Experimentally, unstrained CuAlCl4 (P-42c) has a = 5.441, c = 10.113 Å (single crystal, single-crystal X-ray diffraction). At the DFT-PBEsol level, alpha-CuAlCl4 (ε_[001] = -0.5%, uniaxial) shows a cell length a of 5.415 Å, a c lattice constant of 9.827 Å, a calculated density of 2.678 g/cm3, a mean nearest-neighbour distance of 2.181 Å, a minimum distance from Cl to its nearest neighbors of 2.158 Å and a distance from chlorine to the furthest atom in its first coordination sphere of 2.296 Å.